Computed values

* CuTcO4 in Cmcm, No. 63: r2SCAN+U elastic shear modulus 18 GPa, Young's modulus E 47 GPa
* Sm3O3(AsO4) in P21/c, No. 14: HSE06 (remark: 4f levels left out) calculated minimum direct energy gap 4.25 eV
* AlMoF6 in R-3, No. 148, temperature: 300: Boltzmann equation in r2SCAN+U+rVV10 average phonon linewidth-to-frequency ratio at 300 K from the Boltzmann transport equation with r2SCAN+U 1.62 %, off-diagonal share of the phonon thermal conductivity at 300 K in an r2SCAN+U BTE calculation 2.45 %
* ZnGaGeN3 in C2221, temperature: 300, carriers: electrons, doping: 19: r2SCAN n-type power factor anisotropy at 300 K (AMSET, best-axis peak over worst-axis value at the same doping) 1.1, maximum n-type thermoelectric figure of merit at 300 K for an assumed κ_L 0.18, electron DP constant 6.7 eV, electronic dielectric constant supplied to AMSET 5.6, DC dielectric constant specified in the AMSET settings 10.1, effective PO phonon energy ħω_PO 84 meV
* Tm5Mg2S8 in Immm, No. 71: r2SCAN ρ_calc 6.19 g/cm³, formation energy ΔE_cp relative to the most competing phases 39 meV atom⁻¹, N(E_F) 0.23 per eV per atom
* vysotskite (palladium(II) sulfide): Boltzmann equation in r2SCAN relative coherence contribution to the lattice thermal conductivity at 300 K (BTE, r2SCAN) 0.68 %, highest-to-lowest directional ratio of lattice thermal conductivity κ_l at 300 K obtained by solving the BTE with r2SCAN force constants 1.31, 300 K lattice thermal conductivity (LTC) in the lowest-κ direction from r2SCAN Boltzmann transport calculations 18.49 W/mK, average phonon broadening relative to mode frequency at 300 K from the BTE with the r2SCAN functional 0.34 %, orientationally averaged κ_lat at 300 K from r2SCAN 22.36 W/mK
* Sr2HgS3 in I4/mmm, No. 139: HSE06 calculated minimum direct energy gap 1.59 eV
* Si3As4 in C2/m, No. 12: r2SCAN ρ_calc 3.60 g/cm³, formation energy ΔE_cp relative to the most competing phases 44 meV atom⁻¹, cohesive energy 3.72 eV atom⁻¹
* LiNiO2 in C2/m: r2SCAN+U spin-phonon shift Δω_s-ph at q = 0 51 cm-1, wavenumber of the softest optical mode at Γ across the two spin configurations 122 cm-1
* Ni4TaNb4Sb3O24 in P1, No. 1: r2SCAN+U compression modulus 195 GPa
* PbGa4S4 in Pa-3, (210) surface: r2SCAN surface energy σ 0.56 J/m²
* MoZnGa3 in R-3m: r2SCAN enthalpy of formation 0.07 eV atom⁻¹
* MgZn2O3 in P63mc, No. 186: r2SCAN elastic shear modulus 45 GPa, Young's modulus E 122 GPa
* Lu3Mg2AlTi2O12 in I41/acd: r2SCAN compression modulus 162 GPa
* PdPS in Pbcn: r2SCAN+rVV10 average volume per atom 18.1 Å³/atom
* L12 HfPt3 in Pm-3m, (211) surface: r2SCAN work function Φ 4.81 eV
* BPSe4 in I222: r2SCAN+rVV10 enthalpy of formation -0.10 eV atom⁻¹
* K3LiMgP14 in P1, No. 1: LAK ρ_calc 1.87 g/cm³, formation energy ΔE_cp relative to the most competing phases 45 meV atom⁻¹
* iron orthoniobate (FeNbO4) in P212121, No. 19: r2SCAN+U calculated minimum direct energy gap 2.77 eV [measured: FeNbO4 (alloy, Pbcn): band gap = 2.08 eV (photoelectrochemical spectral response)]
* Be7B3 in Im-3m, (211) surface: r2SCAN (remark: perhaps lowered by a distortion) surface energy σ 0.93 J/m²
* SiB2 in P6/mmm, No. 191: r2SCAN magnetization M 0.00 μB/atom
* HfTaO3N in P21, No. 4: r2SCANh calculated minimum direct energy gap 4.15 eV, calculated band gap with SOC 4.06 eV, ρ_calc 10.52 g/cm³, formation energy ΔE_cp relative to the most competing phases 53 meV atom⁻¹ [measured: Ta0.5Hf0.5N0.5O1.5 (alloy, P21/c): smallest direct gap = 2.66 eV (diffuse reflectance), band gap = 2.27 eV (diffuse reflectance)]
* Li2Y2MgHfZr3N8 in Cm, No. 8: r2SCAN enthalpy of formation -1.68 eV atom⁻¹
* Rh2Si in P-6, no spin: r2SCAN ρ_calc 9.60 g/cm³, cohesive energy 5.84 eV atom⁻¹, N(E_F) 0.767 per eV per atom [measured: Rh2Si (α-Co2Si type, Pnma): density = 9.9 g/cm³]